First-principles data

rhombohedral C4Cl3CoO4Ge (R3) (cell parameters taken from C4Cl3CoO4Si) was studied in PET-OMAD-S+D3(BJ) (machine-learned potential), where its elastic stiffness c44 equals 4.32 GPa and its VRH Poisson's ratio equals 0.315. rhombohedral CuCo7Nb3Ti (R3m) was studied in DFT (LDA), where its density of states within about 0.4 eV of the Fermi energy equals 1.409 states/eV per atom. RuCo2IrRh2Al6 (Fmm2) was studied in hybrid DFT (HSE06) (remark: doubtful: it includes the strain energy of another functional's geometry), where its formation energy equals -0.98 eV atom⁻¹. trigonal GaIn5Sb5As (P3m1) was studied in PET-OMAD-S (machine-learned potential), where its polycrystalline shear modulus in the Voigt-Reuss-Hill approximation equals 22.00 GPa, its VRH Young's modulus equals 56.70 GPa, its elastic stiffness c11 equals 78.57 GPa, its elastic stiffness c12 equals 30.05 GPa, its elastic stiffness c13 equals 25.41 GPa and its elastic stiffness c33 equals 83.58 GPa. Within PBEsol+SOC, tetragonal Zn2CoMn (I4/mmm) (pressure: 3 GPa) is found to have a magnetic moment of 1.12 Bohr magnetons per atom. monoclinic CrBiI6 (C2) was studied in LDA (VWN), where its electron effective mass m* equals 1.44 m0. orthorhombic Cu2BaSe2 (+2.4% (001) biaxial strain, out-of-plane dimension fixed) was studied in GW (G₀W₀@HSE06), where its computed min. direct gap equals 1.521 eV. When unstrained Cu2BaSe2 (Pnma) is measured, the band gap is 1.63 eV (diffuse reflectance). Within HSE06+D3(BJ), triclinic C3F6 (P-1) (pressure: 4 GPa) is found to have a V/N of 10.6 A^3/atom. alpha-tetrathiafulvalene (C6H4S4) (P21/c) was studied in PET-MAD-S 1.6+D3(BJ) (machine-learned potential), where its lowest zone-centre optic mode frequency (negative when imaginary) equals 33.62 cm^-1. Within SevenNet-0 (machine-learned potential), orthorhombic NiV (Pmma) is found to have a bulk elastic modulus of 172 GPa. hexagonal Ni3W (P63/mmc) was studied in r2SCAN+rVV10, where its density of states within about 0.2 eV of the Fermi energy equals 0.918 states/eV per atom. Within DFT (r2SCAN), orthorhombic Al8Ni2Nb (Immm) (remark: doubtful: the average over energy may be far from the value at the Fermi level itself, and can even change the other way) is found to have a density of states within about 0.4 eV of the Fermi energy of 0.293 states/eV per atom.